| Crystal | Symmetry | System | lab value | Theory | Remark | Result |
|---|---|---|---|---|---|---|
| 1T-tantalum disulphide | - | free-standing 2D crystal, 2 layers | - | DFT-PBE | - | density of states within about 0.2 eV of the Fermi energy 0.480 states/eV per atom |
| tetragonal LiO₄I | I4₁/a | free-standing 2D crystal, 1 layer | - | PBE+D3(BJ) | - | average nearest-neighbor distance 1.833 Å; thickness d from the bottommost to the topmost atom 2.020 Å; lattice parameter a 4.558 Å |
| orthorhombic WIrO₄ | Cmmm | - | - | DFT-PBEsol | - | density of states within about 0.2 eV of the Fermi energy 0.269 states/eV per atom; Hill-averaged shear modulus G_H 92.40 GPa; Young's modulus (Voigt–Reuss–Hill average) 250.8 GPa; Voigt-Reuss-Hill Poisson ratio ν_VRH 0.357; v_L (polycrystal) 6.130 km/s; transverse sound velocity v_t of the polycrystalline aggregate 2.888 km/s |
| rhombohedral Au₄Ag(101̄1) surface | R3̄m | 7.6 Å film | - | PBE+D4 | doubtful: it includes the strain energy of another functional's geometry | surface energy σ 1.47 J m-2 |
| GeIn₂Te₄ | - | substitutional chlorine on the tellurium site (Cl(Te)) (6-fold site) in a sheet, 25% Cl | - | DFT (LDA) | - | density of states within about 0.4 eV of the Fermi energy 0.421 states/eV per atom |
| orthorhombic tridymite (silicon(IV) oxide) | C222₁ | - | a = 5.034, b = 8.755, c = 8.212 Å (diffraction, on the paper's own axes) | DFT-PBE | - | lattice parameter a 5.045 Å; lattice parameter b 8.924 Å; c 8.379 Å |
| MgCd2O3 | P-3m1 | (10-10) surface, 5.6 Å film | - | PBE0@PBE | - | CBM depth below vacuum 4.57 eV |
| α-plumbous fluoride(001) surface | - | 11.5 Å film | - | DFT-r2SCAN | - | surface energy σ 0.26 J m-2 |
| trigonal MgHgZnTe₃(112̄0) surface | P3m1 | 11.2 Å film | - | DFT-PBE | - | CBM depth below vacuum 3.77 eV |
| monoclinic Al₄SbPAs₂ | Pm | - | - | PET-OMat-S (machine-learned potential) | - | B_0 65 GPa |
| cubic Cr₁₂CdHgGe₂ | Fm3̄ | - | - | DFT (LDA) | doubtful: it includes the strain energy of another functional's geometry | heat of formation 0.16 eV per atom |
| monoclinic HfSeS | Cm | substitutional antimony on the selenium site (Sb(Se)) (site 1 of 2), 11.1% Sb | - | PBE0 | doubtful | total magnetic moment per cell 0.250 Bohr magnetons; maximum local spin moment 0.067 Bohr magnetons |
| RuIn3 | P42/mnm | (001) surface, 7.4 Å film | - | DFT-PBE | - | calculated band-gap energy 0.00 eV |
| corundum-type diindium trisulfide | - | - | - | DFT-PBEsol | - | Hill-averaged shear modulus G_H 25.21 GPa; Young's modulus (Voigt–Reuss–Hill average) 68.46 GPa; stiffness matrix element C11 126.6 GPa; stiffness matrix element C12 73.09 GPa; stiffness matrix element C13 53.81 GPa; stiffness matrix element C33 112.0 GPa |
| rhombohedral InGaSbAs(112̄0) surface | R3m | 4.3 Å film | - | PBE+D3(BJ) | - | calculated band-gap energy 1.22 eV |
| monoclinic Ge₂STe(010) surface | Cm | 9.9 Å film | - | DFT-PBEsol | - | E_vac − E_VBM 4.71 eV |
| monoclinic GeBiSbTe₄ | Pm | free-standing 2D crystal, 1 layer | - | DFT-r2SCAN | doubtful | E_vac − E_VBM 5.35 eV |
| YAlN2 | P3m1 | (11-20) surface, 3.4 Å film | - | PBE0@PBE | - | E_vac − E_VBM 4.84 eV |
| epsilon-iron monosilicide | - | - | formation enthalpy = -19.2 kcal/mol (FeSi type) | rev-vdW-DF2 | doubtful: it includes the strain energy of another functional's geometry | heat of formation -0.53 eV per atom |
| monoclinic Hf₃ZrS₈ | P2/m | - | - | PBE+D3(BJ) | - | V/N 21.7 Å³/atom |
| MgZnSe2 | - | (11-20) film, about 8 Å thick ({110} on the underlying cubic axes), with Te for the outermost Se | - | DFT-PBE | - | CBM depth below vacuum 3.54 eV |
| cubic trisilver arsenate | P4̄3n | substitutional phosphorus on the arsenic site (P(As)), 1 in 4 | - | DFT-PBE | doubtful | substitution energy E_sub -3.56 eV |
| orthorhombic ThCoGa₄(110) surface | Cmcm | 11.9 Å film | - | DFT-r2SCAN | - | density of states within about 0.2 eV of the Fermi energy 0.453 states/eV per atom |
| tetragonal digallium pentatelluride | I4/m | - | - | vdW-DF-C09 | - | heat of formation -0.22 eV per atom |
| GaBNP | R3m | (11-20) surface, 9.6 Å film | - | HSE06@PBE | - | calculated E_g^dir 1.775 eV |
| tetragonal copper monoxide(101) surface | P4₂/mmc | 7.6 Å film | - | DFT-PBEsol | - | average nearest-neighbor distance 1.855 Å; film thickness (nucleus to nucleus) 6.074 Å; separation of the closest pair of atoms 1.820 Å |
| rhombohedral AgAl | R3̄m | - | - | DFT (LDA) | doubtful | density of states within about 0.4 eV of the Fermi energy 0.347 states/eV per atom |
| tetragonal LaRhGe₃(100) surface | I4mm | 6.7 Å film | - | DFT-r2SCAN | doubtful: it includes the strain energy of another functional's geometry | surface energy σ 1.05 J m-2 |
| monoclinic SnBiSbTe₄ | C2/m | free-standing 2D crystal, 1 layer | - | HSE06@PBE | doubtful | CBM depth below vacuum 4.07 eV |
| wurtzite aluminum monophosphide(112̄0) surface | - | 9.7 Å film | bulk AlP (F-43m): smallest direct gap = 3.62 eV | DFT-PBEsol | - | calculated E_g^dir 1.830 eV |
| tetragonal LaSi₂NbO₈ | I4̄m2 | - | - | MACE-MPA-0 (machine-learned potential) | - | V/N 12.3 Å³/atom |
| monoclinic LaYTaNbO₈ | C2 | - | - | DFT-PBE | - | average electron effective mass 2.32 mₑ |